MACE-MPA-0 (machine-learned potential) gives gamma-titanium monohydride (space group P42/mmc) ((001) in-plane biaxial strain of -1.2%) an average volume per atom of 9.9 A^3/atom.
PBE+D3(BJ) gives BiSb3SeTe5 (space group Cm) ((100) in-plane biaxial strain of -1.2%) an elastic strain energy of 2.026 meV atom⁻¹ and an avg. in-plane stress (+ = tension) of -0.876 GPa.
PBEsol predicts that ZnSiN2 (zinc silicon nitride) (space group P3m1) (remark: doubtful) has a low-frequency dielectric constant of 10.6.
Experimentally, PbHfO3 (Pbam) has a volume of 14.10 Å³/atom (100 K, diffraction). PBE predicts that PbHfO3 (lead hafnate) (space group I4/m) has an average volume per atom of 17.5 A^3/atom.
SevenNet-0 (machine-learned potential) gives Li4Ag2ZnGe (space group R3m) (ε_[0001] = +1.5%, uniaxial) an elastic strain energy of 0.650 meV atom⁻¹ and a σ (uniaxial, tension positive) of 0.847 GPa.
Measurements on unstrained GaAs (zincblende, F-43m) find a density of 5.316 g/cm³ (300 K). LDA predicts that SC16 gallium(III) arsenide (space group Pa-3) ((111) in-plane biaxial strain of +3%) has a lattice parameter a of 6.989 angstrom, a ρ of 5.636 g/cm³, a mean distance to the closest neighbouring atom of 2.431 angstrom, a shortest As–neighbor distance in the first coordination shell of 2.418 angstrom, a longest As bond length in the first coordination shell of 2.541 angstrom and a strain perpendicular to the (111) plane of -1.762 %.
HSE06 gives cryolite-type Na3LuF6 (space group P21/c) a calculated min. direct gap of 8.579 eV.
r2SCAN predicts that ZrNb2N3 (space group P-3m1) has a density of states within about 0.2 eV of the Fermi energy of 0.410 states/eV per atom.
PBE gives ZrTi3Si3Ge (space group Pm) ((001) in-plane biaxial strain of +3.6%) a density of states within about 0.2 eV of the Fermi energy of 0.401 states/eV per atom.
PET-OMat-S (machine-learned potential) gives ScY2GaN4 (space group Cm) (at 7.5 gigapascals) an average volume per atom of 14.3 A^3/atom.
PBE predicts that Sn2Ge2SeTe3 (space group Cm) (ε_[001] = -2%, uniaxial) (remark: doubtful: the gap is so narrow that the bands may be inverted) has a conduction-band effective mass of 0.26 m0.
HSE06@PBE gives ordered Na0.25Li0.75H (space group Pmmm) a calculated band gap of 4.35 eV.
PBE+D3(BJ) predicts that HfSnSSe3 (space group P3m1) (at 4.5 GPa) has a lattice parameter a of 3.664 angstrom, a cell parameter along the c axis of 11.31 angstrom, a ρ of 7.150 g/cm³, a mean distance to the closest neighbouring atom of 2.623 angstrom, a shortest Se–neighbor distance in the first coordination shell of 2.642 angstrom and a longest Se bond length in the first coordination shell of 2.663 angstrom.
LDA gives WMn (space group Cmmm) (sheared by +2.25% between the [100] and [001] axes) a density of states at the Fermi level of 0.909 states/eV per atom, an avg. Fermi velocity v_F of 4.406 10⁵ m/s, a spin polarisation in the vicinity of the Fermi level of 38.49 %, a largest single-site spin moment (m_max) of 1.284 Bohr magnetons, an elastic strain energy of 3.042 meV atom⁻¹ and a shearing stress (τ) of 3.245 GPa.
PET-OMat-S (machine-learned potential) predicts that InGaAlAs3 (space group P63mc) has a formation energy from the elements of -0.32 eV per atom.
GW (G₀W₀@PBE) predicts that ordered Ti0.5Zr0.5S2 (space group P3m1) (+1.5% axial strain along [11-20] at fixed cross-section) has a calculated band gap of 1.01 eV.
PBEsol gives PdCoGaAl (space group P4mm) a formation energy from the elements of -0.60 eV per atom.
PBEsol predicts that La2PbSnS6 (space group P21/c) (-2.4% uniaxial strain along [100]) has a lattice parameter a of 9.534 angstrom, a b-axis lattice constant of 6.738 angstrom, a cell parameter along the c axis of 7.551 angstrom, a ρ of 5.451 g/cm³, a mean distance to the closest neighbouring atom of 2.653 angstrom and a shortest Sn–neighbor distance in the first coordination shell of 2.481 angstrom.
PBEsol predicts that Na2PtH6 (space group Fm-3m) (remark: without LO-TO splitting) has a highest phonon wavenumber at q = 0 (without LO–TO splitting) of 2116 cm⁻¹.
HSE03 predicts that NaLiO8Cl2 (space group Amm2) (+1.2% biaxial strain in the (100) plane) has a calculated min. direct gap of 7.321 eV.
PBE gives ScCu4In3O8 (space group C2/m) ((001) in-plane biaxial strain of -0.8%) a conduction-band effective mass of 0.53 m0.
PW91 gives PbSrHfNbO6 (space group F-43m) ((001) in-plane biaxial strain of -1%) a density of states within about 0.2 eV of the Fermi energy of 0.323 states/eV per atom.
PBEsol gives ScGa2AlO6 (space group R3) (remark: doubtful) a hole eff. mass (directional harmonic avg.) of 1.886 m0.
optB88-vdW predicts that Mo2Se3Te (space group P-6m2) (P3m1 order with 15% unlike pairs) (remark: doubtful: it includes the strain energy of another functional's geometry) has a ΔE relative to the P3m1 ordered structure (6% unlike pairs) of 1.099 meV atom⁻¹.